Computed values

compound	symmetry	experiment	method	atomic volume [Å³ per atom]
Ca$_{2}$Mn$_{2}$O$_{5}$	No. 55	-	r²SCAN+U	11.4
Ti8Ga2C4Sb3	R3m	-	r2SCAN	17.0
AsBiSc$_{2}$	No. 129	-	r2SCAN	23.9
Cu	Fm-3m	volume = 11.50 Å³/atom (diffraction)	r2SCAN	11.4